Calculated properties

an optimally tuned hybrid (PBE-based, with a spin-orbit correction) gives CsSbSe2 [P-1, no. 2] a calculated difference between the minimum direct gap and the fundamental gap with the optimally tuned hybrid functional of 0.06 eV. HSE gives Cd3ZnSe4 [P-43m, no. 215] a calculated minimum direct band gap of 1.70 eV. r2SCAN+rVV10, without spin-orbit coupling, over all directions gives GeSe2 (germanium diselenide) [Fdd2, no. 43] an electron effective mass m* of 1.59 m0. HSE gives Rb2Na4MgSc4HfO12 [Pmma, no. 51] a formation energy per atom of -2.8 eV atom⁻¹. r2SCAN+U gives Cu2V4O9 [C2/c, no. 15] an atomic volume of 10 Å3/atom. r²SCAN gives BiTa3O9 [P21/m] an incompressibility of 121 GPa. HSE06 with spin-orbit coupling predicts that LiIn5Se4S4 [F-43m, no. 216] has a calculated electronic band gap of 1.2 eV. r2SCAN+rVV10 gives NaYGaSbO6 [Pc, no. 7] a magnetic moment of 0.0 μB per atom. r²SCAN gives GdSc15O24 [Pm] a theoretical density of 4.42 g/cm³, a formation energy with respect to competing phases of 99 meV atom⁻¹ and a cohesive energy of the solid of 7.07 eV atom⁻¹. GGA-PBEsol gives Mg5Rh6As6 [Im-3m] a magnetic moment of 0.0 μB per atom. r²SCAN gives BiHf23O48 [Imm2] a theoretical density of 10.45 g/cm³ and a cohesive energy of the solid of 7.59 eV atom⁻¹. GGA-PBEsol gives Zr4Ni3Ge [Pm] an atomic volume of 17 Å3/atom. r²SCAN gives Fe17Al36 [P4/mmm, no. 123] (spin-paired calculation) a theoretical density of 4.74 g/cm³, a cohesive energy of the solid of 4.16 eV atom⁻¹ and a density of states at the Fermi level of 0.176 per eV per atom. HSE predicts that Sr2Al2C2O [R-3m, no. 166] has a calculated minimum direct band gap of 2.21 eV. r2SCAN+rVV10 predicts that HgZn2Be2S5 [P2/c, no. 13] has a theoretical density of 4.61 g/cm³, a formation energy with respect to competing phases of 62 meV atom⁻¹ and a cohesive energy of the solid of 3.58 eV atom⁻¹. r2SCAN+rVV10 gives NH4Be2(BO3)F2 (ABBF) [R3, no. 146] a formation energy per atom of -2.1 eV atom⁻¹. r²SCAN gives a neutral nitrogen-site vacancy (V_N) in AlSi3N [Cc, no. 9] a vacancy-induced Δμ_tot of 1 μB. r²SCAN predicts that the (031) surface of Ta3Ga2Si4 [Fddd] has a γ_surf of 2.1 J/m². r²SCAN gives CsOs8Si6As2 [P4/mmm] a calculated electronic band gap of 0.0 eV. HSE predicts that Bi2MgO6 [P-31m] has a calculated minimum direct band gap of 1.84 eV and a bandgap calculated with spin–orbit coupling (SOC) of 1.88 eV. As measured, Bi2MgO6 (P42/mnm) has an optical gap of 1.61 eV (diffuse reflectance). As measured, Bi2MgO6 (trirutile, P42/mnm) has a band gap of 1.66 eV (powder, UV-Vis diffuse reflectance). r2SCAN+rVV10 gives Cs2Cu3Au3S4 [P-3m1, no. 164] a magnetic moment of 0.0 μB per atom. r²SCAN gives YMnFeO4 [P2_1/c, no. 14] a modulus of rigidity (G) of 54 GPa and a Young's modulus of 143 GPa. r2SCAN+U gives KCa3CeV3O13 [P-1, no. 2] a calculated minimum direct band gap of 2.23 eV. r2SCAN+rVV10 predicts that the (111) surface of NiRu8Zn7Sb8 [Fm-3m] (no spin) has a γ_surf of 1.5 J/m². r²SCAN predicts that BaB5C2N2H3 [Cm, no. 8] has a magnetic moment of 0.0 μB per atom. r²SCAN gives Pt6AlSn5 [P-62m, no. 189] a formation energy per atom of -0.6 eV atom⁻¹. r2SCAN+rVV10 gives Al6O [P3m1, no. 156] a theoretical density of 2.96 g/cm³, a formation energy with respect to competing phases of 73 meV atom⁻¹ and a cohesive energy of the solid of 4.35 eV atom⁻¹. r²SCAN predicts that Sc2WRe3 [P6_3/mmc, no. 194] has a magnetic moment of 0.0 μB per atom. r²SCAN gives FeO2 (iron dioxide) [P4_2/mnm, no. 136] a formation energy per atom of -1.4 eV atom⁻¹. r2SCAN+rVV10 predicts that NaGaGeSe4 [I-4, no. 82] has a theoretical density of 4.31 g/cm³, a formation energy with respect to competing phases of 15 meV atom⁻¹ and a cohesive energy of the solid of 3.42 eV atom⁻¹. r2SCAN+rVV10 predicts that Na2Ca2Th3N6 [R-3m, no. 166] has a formation energy per atom of -1.4 eV atom⁻¹. HSE gives Ba3Lu(AsO4)3 [R3c, no. 161] a magnetic moment of 0.0 μB per atom.